Computed values

In experiments on bulk Ta2O5 (Amm2), the band gap is 4.0 eV (powder, diffuse reflectance). We ran HSE06@PBE on a (001)-oriented surface of Ta$_{2}$O$_{5}$ in C2/m, no. 12 (6.9 Å thick film) and found that its calculated E$_{g}$ (direct) is 4.590 eV.
We ran DFT (PBE) on Pt$_{5}$TlSi in P4/mmm, no. 123 (+2.25% biaxial strain in the (001) plane, indexed on the ordered cell) (remark: doubtful) and found that its N(E) within ~0.4 eV of E$_{F}$ is 0.459 states/eV per atom.
When RbK2TaO8 in I-4, #82 is calculated with DFT (PBEsol), the conduction-band effective mass is 1.47 m_0.
We ran HSE06@PBE on a (110)-oriented surface of Cs$_{2}$SiF$_{6}$ in Fm-3m, no. 225 (12.5 Å thick film) and found that its calculated band gap E$_{g}$ is 8.59 eV.
In experiments on Sn (I41/amd), the mean surface energy is 0.685 J/m² (in Sn vapour, wire stretching). When a (100)-oriented surface of Sn in Imma, no. 74 (5.8 Å thick film) is calculated with PET-MAD-S 1.6 (machine-learned potential), the surface energy is 0.28 J m⁻².
When a sheet of α-GeSe in Pnma (3 layers) is calculated with rev-vdW-DF2, the energy of cleavage is 0.47 J m⁻².
When a (111)-oriented surface of antifluorite Be$_{2}$B (7.9 Å thick film) is calculated with r2SCAN+D3(BJ), the N(E) within ~0.2 eV of E$_{F}$ is 0.153 states/eV per atom.
Experimentally, SnS2 (P-3m1) has an ionisation energy of 6.44 eV (single crystal, 300 K, slight surface contamination, possible band bending, XPS). When a two-dimensional crystal of 2H-SnS$_{2}$ in P-3m1, no. 164 (2-layer slab) is calculated with PBE+D3(BJ), the ionization energy is 6.73 eV.
When P$_\text{Se}$ in rock-salt LaSe (substituted fraction x = 1/16) is calculated with DFT-LDA, the unit-cell parameter a is 5.981 Å, the mean dopant–neighbour distance over the 6 closest atoms is 2.917 Å and the ΔV$_{atom}$/V$_{atom}$ is -0.067 %.
We ran DFT-LDA on neutral C$_\text{i}$ in Hf$_{3}$ZrN$_{4}$ in Cm, no. 8 (40-atom host supercell) and found that its N(E) within ~0.4 eV of E$_{F}$ is 0.245 states/eV per atom.
Experiment gives AsI3 (R-3) a volume of 40.19 Å³/atom (diffraction). We ran PBE+D3(BJ) on AsI$_{3}$ in R-3, no. 148 and found that its mean atomic volume is 36.2 Å3/atom.
When a (010)-oriented surface of SnSiO$_{4}$ in Cmmm, no. 65 (12.9 Å thick film) is calculated with DFT-LDA, the surface energy is 1.49 J m⁻².